Calculated properties

rhombohedral magnesium monosulfide [R3m] / r²SCAN / lowest optical-branch frequency at the BZ center (negative for an imaginary mode) 79.44 cm⁻¹
monoclinic PbNa₂GeTeSe₃ [Cm] / PET-MAD-S 1.6 (machine-learned potential) / highest Γ-point phonon frequency of the simulation cell 266.1 cm⁻¹ / mixing enthalpy with respect to Cm Na₂PbGeSe₄ and Cm Na₂PbGeTe₄ 0.431 meV/atom
cubic double perovskite BiLuBa₂O₆ / GGA-PBEsol / theoretical electronic band gap 1.8 eV
tetragonal V₂LaSi₂C [P4/mmm] / PET-OMAD-S (machine-learned potential) / lowest optical-branch frequency at the BZ center (negative for an imaginary mode) 146.3 cm⁻¹
Hf3Si2 [P4/mbm], -1% biaxial strain in the (110) plane / HSE03 / theoretical electronic band gap 0.0 eV
RbBa2TaO5 [Immm] / HSE / theoretical electronic band gap 4.8 eV
rhombohedral tungsten(IV) sulfide, -2.4% (0001) biaxial strain / r2SCAN+D3(BJ) / cell volume per atom 17 Å³ per atom; vs measured: unstrained WS2 (R3m): volume = 17.74 Å³/atom (diffraction)
orthorhombic PtNiCoFe [Pmmm] / AM05 / net spin moment 1.4 Bohr magnetons per atom; vs measured: PtNiCoFe (alloy, Fm-3m): saturation moment per atom = 1.452 μB (50 K, isothermal magnetization)
orthorhombic AuCuRb₂C₄ [Pmmm] / AM05 / direction-averaged hole mass m_h (harmonic mean) 1.080 mₑ / Hill shear modulus 13.84 GPa / VRH Young's modulus 35.90 GPa / highest Γ-point phonon frequency of the simulation cell 1999 cm⁻¹ / mixing enthalpy with respect to P42/mmc RbCuC₂ and P42/mmc RbAuC₂ 0.258 meV/atom / Poisson's ratio (Hill) 0.297
trigonal ZnCd₅Se₆ [P3m1] / GGA-PBEsol / cell volume per atom 27 Å³ per atom
rhombohedral BiYMn₂O₆ [R3], in the unit cell of Mg₂YBiO₆ / GGA-PBEsol (remark: without LO-TO splitting) / highest phonon wavenumber at q = 0 (without LO–TO splitting) 483 cm⁻¹
YTiN2 [C2/m] / HSE / theoretical electronic band gap 0.0 eV